Calculated properties

crystal; symmetry; system; theory; remark; result; experimental value
TiVO4; Cmmm; (010) surface, 13.2 Å film; PBE; -; net moment 0.17 μB per atom; -
NiSi2; Fm-3m; (111) surface, 15.6 Å film; PBE; -; density of states within about 0.2 eV of the Fermi level 0.320 states/eV per atom; -
alpha-titanium monoxide; -; (100) surface plane, t_film = 14.1 Å; rev-vdW-DF2; -; work function 2.88 eV; TiO (phase not stated): work function 4.7 eV (photoemission spectroscopy)
ordered Al₀.₇₅Ga₀.₂₅Te₀.₅Se₀.₅; -; sheet; PBE0@PBE; doubtful; electron affinity 3.03 eV; -
Ga2AlAs2Sb; P3m1; (11-20) surface, 6.2 Å film; r2SCAN; -; electron affinity 4.77 eV; -
tin disulfide (SnS₂); Fd3̄m, cubic; (001) surface plane, t_film = 5.2 Å; PBE; -; electron affinity 4.64 eV; SnS2 (2H polytype, hexagonal layered, P-3m1): electron affinity 4.16 eV (single crystal, (001) face, 300 K, IPES and XPS secondary electron cut-off)
orthorhombic GeS; Pnma; sheet, 3 layers; GLLB-SC; -; calculated smallest direct gap 2.383 eV; bulk GeS (Pnma): smallest direct gap 1.7 eV (single crystal, 20 K, photoreflectance)
yttrium oxide (Y₂O₃); P4̄2₁c, tetragonal; (001) surface plane, t_film = 11.7 Å; PBEsol; -; ionization potential 4.07 eV; -
pyrite-type silicon diphosphide; -; neutral boron interstitial defect, simulation box of 24 atoms; PBE; -; density of states within about 0.4 eV of the Fermi level 0.107 states/eV per atom; -
WPBr; R3m, rhombohedral; -; PET-OMAD-S+D3(BJ) (machine-learned potential); -; bulk modulus 69 GPa; -
lanthanum lutetium oxide (LaLuO₃); P3̄m1, trigonal; neutral oxygen vacancy (12-fold site), 30-atom cell, μi = μi(pure element); r2SCAN; doubtful: it includes the strain energy of another functional's geometry; defect formation energy 6.77 eV; -
TaNbN2; P-6m2; neutral N interstitial, 32-atom cell, from the pure elements; PBEsol; doubtful: it includes the strain energy of another functional's geometry; defect formation energy 3.64 eV; -
ScSb₃Se₂Te₄; Pm, monoclinic; sheet, 2-layer-thick film; r2SCAN+rVV10; -; calculated smallest direct gap 0.541 eV; -
ordered Sn₀.₅Ge₀.₅Se₀.₅Te₀.₅; R3m, rhombohedral; (112̄0) surface plane, t_film = 4.2 Å; HSE06@PBE; -; electron affinity 3.70 eV; -
InW; Pm3̄m, cubic; -; PET-MAD-S 1.6 (machine-learned potential); -; energy of mixing from W and In in the Im-3m structure 944.9 meV/atom; -
Ta₃CN₂; R32, rhombohedral; neutral carbon vacancy, simulation box of 24 atoms; PBEsol; -; density of states within about 0.4 eV of the Fermi level 0.343 states/eV per atom; -